We ran MACE-MPA-0 (machine-learned potential) on KInTe<sub>2</sub> (space group I4/mcm, No. 140) and found that its formation energy is -0.74 eV/atom.
When Mg3STe2 (space group C2/m) is calculated with PBEsol, the formation energy is -0.98 eV/atom.
When wurtzite AlN (space group P63mc) is calculated with PBEsol, the formation energy is -1.47 eV/atom. Experimentally, AlN (P63mc) has a formation enthalpy of -318 kJ/mol (298.15 K).
We ran SevenNet-l3i5 (machine-learned potential) on LiSiTaO5 (space group C2/c) and found that its formation energy is -2.75 eV/atom.
When CaAs<sub>3</sub> (space group C2/m, No. 12) is calculated with PET-OMAD-S (machine-learned potential), the formation energy is -0.58 eV/atom.
When Ni<sub>8</sub>SnGeSi<sub>6</sub> (space group Amm2, No. 38) is calculated with r2SCAN, the formation energy is -0.29 eV/atom.
When ScInAl2N4 (space group P3m1) is calculated with LDA (remark: doubtful: it includes the strain energy of another functional's geometry), the formation energy is -1.31 eV/atom.
We ran PBEsol on CrMoO<sub>6</sub> (space group P2<sub>1</sub>/m, No. 11) (remark: doubtful: it includes the strain energy of another functional's geometry) and found that its formation energy is -1.72 eV/atom.
When Ti<sub>3</sub>Co<sub>3</sub>SiGe<sub>2</sub> (space group P-6, No. 174) is calculated with r2SCAN (remark: doubtful: it includes the strain energy of another functional's geometry), the formation energy is -0.62 eV/atom.
When Pb<sub>8</sub>Se<sub>3</sub>STe<sub>4</sub> (space group I4/mmm, No. 139) is calculated with PBEsol, the formation energy is -0.41 eV/atom.
We ran LDA on As2Se3 (space group C2/m) (remark: doubtful: it includes the strain energy of another functional's geometry) and found that its formation energy is -0.12 eV/atom. Experiment gives As2Se3 (P21/c) a formation enthalpy of -86.11 kJ/mol (powder, 298.15 K, fluorine combustion calorimetry).
We ran r2SCAN on Ga<sub>4</sub>AlP<sub>5</sub> (space group R3m, No. 160) (remark: doubtful: it includes the strain energy of another functional's geometry) and found that its formation energy is -0.56 eV/atom.
We ran PBE on HfTiZrNbO<sub>8</sub> (space group P2, No. 3) and found that its formation energy is -3.13 eV/atom.
When an isolated sheet of Hg<sub>2</sub>PBr (space group R3m, No. 160) (1 layer) is calculated with PBE+D3(BJ), the formation energy is -0.03 eV/atom.
We ran PET-OMat-S (machine-learned potential) on Nb<sub>4</sub>Ta<sub>2</sub>C<sub>3</sub> (space group C2/m, No. 12) and found that its formation energy is -0.55 eV/atom.
When NaLiPNbS<sub>6</sub> (space group R3, No. 146) is calculated with PBEsol (remark: doubtful: it includes the strain energy of another functional's geometry), the formation energy is -0.62 eV/atom.